Compound & Space group & Method & Calculated Eg [eV] & experimental value \\
\hline
gamma-copper(I) bromide & F-43m, No. 216 & PBE & 0.40 & band gap 3.07 eV \\